r2SCAN meta-GGA gives L12 Pt3Mn [No. 221] a shear modulus μ of 93 GPa and an E-modulus of 246 GPa.
r2SCAN meta-GGA gives LiAgO (lithium silver oxide) [No. 139] a mean atomic volume of 13.2 A^3/atom.
PBEsol+DMFT at 600 K with a fixed double counting predicts that intermetallic Ni2Ga [No. 194] has a magnetic-ion share of the DMFT DOS at the gap edge where that share is smaller (0 if gapless or if a wide band sets the gap) of 0.00 %.
r2SCAN+U gives Ga3VO7 (gallium vanadium oxide) [No. 160] a shear modulus μ of 58 GPa and an E-modulus of 155 GPa.
TASK gives AcAlO3 [Pm-3m] a theoretical min. direct gap minus Eg (TASK mGGA) of 0.00 eV.
r2SCAN meta-GGA gives Zn3Ga2Te6 (zinc gallium telluride) [No. 5] a shear modulus μ of 23 GPa and an E-modulus of 57 GPa.
HSE06 hybrid DFT predicts that ZnSeO4 [No. 216] has a theoretical band gap of 4.86 eV.
r2SCAN meta-GGA gives PbY4N3 (lead yttrium nitride) [No. 194] a formation energy from the elements of -1.63 eV/atom.
r2SCAN meta-GGA predicts that L12 Ir3Ta (211) [No. 221] has a surface energy γ of 3.44 J m-2.
r2SCAN meta-GGA gives Zr3Ni4Sb4 [I-42m] a B0 of 117 GPa.
r2SCAN+rVV10 gives Bi2O3 (bismuth oxide) [No. 114] a B0 of 42 GPa. Experiment gives it a bulk modulus of 38 GPa (powder, synchrotron X-ray diffraction in a diamond anvil cell).
r2SCAN meta-GGA gives intermetallic FeRh7 [No. 225] a B0 of 265 GPa.